compound, symmetry, case, functional, remark, result, experiment
InGa3AsBi3, R3m, on the lattice of InGa3AsSb3, HSE06, -, theoretical band gap 0.00 eV, -
Li3 O4 U1, I4/mmm, -, PET-OMat-S (machine-learned potential), without LO-TO splitting, highest zone-center phonon 592 cm⁻¹, -
As1 K1 Li6 O6, R-3m, -, r2SCAN+rVV10, -, electron effective mass 0.51 electron masses, -
CdZn3S3Se, R3m, -, LDA, -, electron effective mass 0.13 electron masses, -
Al1 In1 N4 Sc2, R-3m, -1% [0001] uniaxial strain, PET-MAD-S 1.6 (machine-learned potential), -, "energy relative to the unstrained cell 1.349 meV/atom; uniaxial stress, positive in tension -4.038 GPa", -
Al1 As2 Ga1, P3m1, ε_biax = +1.5% in the (0001) plane, PET-MAD-S 1.6 (machine-learned potential), -, mean lattice thermal conductivity at 300 K 39.41 W/(m K); lattice thermal conductivity across the c axis at 300 K 42.33 W/(m K); lattice thermal conductivity along the c axis at 300 K 33.59 W/(m K); mean lattice thermal conductivity at 300 K with a single isotope of each element 40.22 W/(m K), "unstrained Al0.5Ga0.5As (alloy, F-43m): thermal conductivity = 11 W/(m K) (alloy)"
Be1 Ge1 Li2 Se4, I-4, -, PET-OMAD-S (machine-learned potential), -, volume 21.3 Å³ per atom, -
Al1 O4 Ta1, F-43m, -, HSE06, -, volume 23.5 Å³ per atom, Al1 O4 Ta1 (C2/m): volume = 11.73 Å³/atom (diffraction)
m-HfO2, -, +3% [001] uniaxial strain, GGA-PBEsol, without LO-TO splitting, highest zone-center phonon 766 cm⁻¹, unstrained HfO2 (P21/c): highest zone-centre phonon = 773 cm⁻¹ (Raman scattering)
SrNi2Si2, I4/mmm, -, PET-OMat-S (machine-learned potential), -, volume 16.6 Å³ per atom, -
Au1 I4 In1, I-4, same cell size and shape as AgInI4, HSE06, -, theoretical band gap 2.64 eV, -
Na1 Te2 Tl1, R-3m, -, BEEF-vdW, -, formation energy -0.33 eV per atom, -
Ca1 Cu2 N1 Si2, I4/mmm, -, GGA-PBEsol, -, volume 14.5 Å³ per atom, -
Mg6 Sr1 Y1, P4/mmm, -, LDA, -, theoretical band gap 0.00 eV, -
Hf1 Mo1 Ni6, P-6m2, -, MS1, -, density of states within about 0.2 eV of the Fermi level 0.660 states/eV per atom, -
Sr2Ca2As2S, I4/mmm, -, PET-OMat-S (machine-learned potential), without LO-TO splitting, highest zone-center phonon 432 cm⁻¹, -
RbSbO2, C2/c, -, r²SCAN, -, volume 21.1 Å³ per atom, -
C1 Sc3, P63/mcm, same cell size and shape as Sc3O, GGA-PBEsol, -, theoretical band gap 0.00 eV, -
antiperovskite Mn4N, Pm-3m, +1% uniaxial strain along [001], r²SCAN, -, magnetic moment 2.81 μB per atom, unstrained Mn4N (Pm-3m): saturation moment per atom = 0.192 μB (0 K)
zinc-blende BeS, F-43m, ε_biax = +3% in the (001) plane, PET-OMat-S (machine-learned potential), -, volume 15.0 Å³ per atom, -
ScIrGa2, Cmcm, -3% uniaxial strain along [010], vdW-DF2, doubtful: it relaxed to a cell whose proportions differ from the given one's by over 8%, "density of states within about 0.2 eV of the Fermi level 0.605 states/eV per atom; energy relative to the unstrained cell 4.007 meV/atom; uniaxial stress, positive in tension -2.152 GPa", -
Al6 Ga1 Sb7, R3m, -, HSE06, -, electron effective mass 0.11 electron masses, -
ScHfCuZn, P4mm, -, AM05, -, volume 17.1 Å³ per atom, -
Bi1 Ca2 K2 Sb1, P4mm, -, HSE06, -, elastic constant C33 31.13 GPa; elastic constant C44 6.55 GPa; Poisson's ratio (Hill average) 0.279; longitudinal speed of sound in a polycrystal 3.067 km/s; transverse speed of sound in a polycrystal 1.700 km/s; elastic Debye temperature 164.6 K, -